First-principles data

- CaF4Sr in P4/nmm, no. 129, 2/2 superlattice: PET-OMAD-S (machine-learned potential) mean lattice thermal conductivity at 300 K 3.937 W/(m K), lattice thermal conductivity across the c axis at 300 K 4.512 W/(m K), lattice thermal conductivity along the c axis at 300 K 2.787 W/(m K), mean lattice thermal conductivity at 300 K with a single isotope of each element 3.942 W/(m K) [experiment: CaF4Sr (alloy, Fm-3m): thermal conductivity 3.38 W/(m K) (295 K)]
- SnSi7 in Amm2: PET-MAD-S 1.6 (machine-learned potential) mean lattice thermal conductivity at 300 K 45.74 W/(m K), mean lattice thermal conductivity at 300 K with a single isotope of each element 50.53 W/(m K)
- skippenite (Bi2Se2Te) in R-3m, no. 166, at 6 gigapascals: PET-MAD-S 1.6+D3(BJ) (machine-learned potential) mean lattice thermal conductivity at 300 K 4.194 W/(m K), lattice thermal conductivity across the c axis at 300 K 4.245 W/(m K), lattice thermal conductivity along the c axis at 300 K 4.093 W/(m K), mean lattice thermal conductivity at 300 K with a single isotope of each element 4.245 W/(m K) [experiment: Bi2Se2Te (R-3m): thermal conductivity 1.45 W/(m K) (n-type, conductivity 8.3e4 S/m), thermal conductivity 1.45 W/(m K) (n-type)]
- CsKMg2P2 in P4mm, no. 99: PET-OMat-S (machine-learned potential) mean lattice thermal conductivity at 300 K 2.359 W/(m K), lattice thermal conductivity across the c axis at 300 K 3.198 W/(m K), lattice thermal conductivity along the c axis at 300 K 0.680 W/(m K), mean lattice thermal conductivity at 300 K with a single isotope of each element 2.379 W/(m K)
- Cd2SSe in P-4m2, no. 115: r2SCAN meta-GGA mean lattice thermal conductivity at 300 K 9.663 W/(m K), lattice thermal conductivity across the c axis at 300 K 9.709 W/(m K), lattice thermal conductivity along the c axis at 300 K 9.572 W/(m K), mean lattice thermal conductivity at 300 K with a single isotope of each element 9.990 W/(m K)
- RbSe in P-6m2: PET-MAD-S 1.6 (machine-learned potential) mean lattice thermal conductivity at 300 K 0.744 W/(m K), lattice thermal conductivity across the c axis at 300 K 0.833 W/(m K), lattice thermal conductivity along the c axis at 300 K 0.566 W/(m K), mean lattice thermal conductivity at 300 K with a single isotope of each element 0.750 W/(m K)
- β-cristobalite silica in I-42d, no. 122: PET-OMat-S (machine-learned potential) mean lattice thermal conductivity at 300 K 13.00 W/(m K), lattice thermal conductivity across the c axis at 300 K 13.57 W/(m K), lattice thermal conductivity along the c axis at 300 K 11.86 W/(m K), mean lattice thermal conductivity at 300 K with a single isotope of each element 13.02 W/(m K) [experiment: SiO2 (amorphous, fused silica (transparent)): thermal conductivity 1.38 W/(m K); SiO2 (hexagonal): thermal conductivity 6.8 W/(m K) (in the basal plane, 298 K); SiO2 (low quartz, P3121): thermal conductivity 10.4 W/(m K) (single crystal, along c, 298 K)]
- Si3Sn in P-6m2, no. 187, [0001] axis strained uniaxially by +0.5%: PET-OMat-S (machine-learned potential) mean lattice thermal conductivity at 300 K 31.79 W/(m K), lattice thermal conductivity across the c axis at 300 K 38.20 W/(m K), lattice thermal conductivity along the c axis at 300 K 18.96 W/(m K), mean lattice thermal conductivity at 300 K with a single isotope of each element 34.46 W/(m K)